Simulation summary

Within PBE, nickel dioxide (NiO₂) in Fd3̄m ((001)-plane biaxial strain: -2%) is found to have a ρ_calc of 4.832 g/cc, a mean nearest-neighbour (NN) spacing of 1.876 Å, a shortest O nearest-neighbour distance of 1.876 Å, a maximum first-shell bond length around oxygen of 1.891 Å and an out-of-plane strain ε⊥ for the (001) orientation of 2.001 %.
Ga₅P₃Sb₂ in R3m was studied in r²SCAN, where its ρ_calc equals 4.830 g/cc, its mean nearest-neighbour (NN) spacing equals 2.415 Å, its unit-cell edge length a equals 4.048 Å, its unit-cell edge length c equals 49.78 Å and its average nearest-neighbor distance at the 4-coordinate Ga site equals 2.486 Å.
Cd₂HgS₂Se in Imm2 was studied in PBEsol, where its ρ_calc equals 6.021 g/cc, its mean nearest-neighbour (NN) spacing equals 2.550 Å, its unit-cell edge length a equals 4.199 Å, its unit-cell parameter b equals 12.59 Å, its unit-cell edge length c equals 5.933 Å and its average nearest-neighbor distance at the 4-coordinate Hg site equals 2.598 Å.
Within r²SCAN, AlB2-type TaB2 in P6/mmm is found to have a ρ_calc of 12.27 g/cc, a mean nearest-neighbour (NN) spacing of 2.002 Å, a unit-cell edge length a of 3.094 Å, a unit-cell edge length c of 3.308 Å and an average nearest-neighbor distance at the 12-coordinate Ta site of 2.434 Å. In experiments on it, the density is 12.54 g/cm³ (hexagonal, theoretical density from lattice) and a = 3.088 Å (AlB2 type, X-ray diffraction).
Within PBE, RuCo3 in Cmmm is found to have a ρ_calc of 9.854 g/cc, a mean nearest-neighbour (NN) spacing of 2.541 Å, a unit-cell edge length a of 5.095 Å, a unit-cell parameter b of 7.235 Å, a unit-cell edge length c of 2.541 Å and an average nearest-neighbor distance at the 12-coordinate Ru site of 2.549 Å.
Within PBE, YSc3GaN5 in R3m is found to have a ρ_calc of 5.129 g/cc, a mean nearest-neighbour (NN) spacing of 2.259 Å, a unit-cell edge length a of 3.232 Å, a unit-cell edge length c of 39.04 Å and an average nearest-neighbor distance at the 6-coordinate Ga site of 2.213 Å.
Within rev-vdW-DF2, GeBi₄Te₇ in P3̄m1 is found to have a ρ_calc of 7.491 g/cc, a mean nearest-neighbour (NN) spacing of 3.081 Å, a unit-cell edge length a of 4.389 Å, a unit-cell edge length c of 23.95 Å and an average nearest-neighbor distance at the 6-coordinate Bi site of 3.174 Å. Experimentally, GeBi4Te7 (P-3m1) has a density of 7.61 g/cm³ (hexagonal) and a = 4.348, c = 23.92 Å.
Na₅Cl₃Br₂ in Immm was studied in PBEsol, where its ρ_calc equals 2.689 g/cc, its mean nearest-neighbour (NN) spacing equals 2.820 Å, its unit-cell edge length a equals 4.041 Å, its unit-cell parameter b equals 5.743 Å, its unit-cell edge length c equals 20.28 Å and its average nearest-neighbor distance at the 6-coordinate Na site equals 2.866 Å.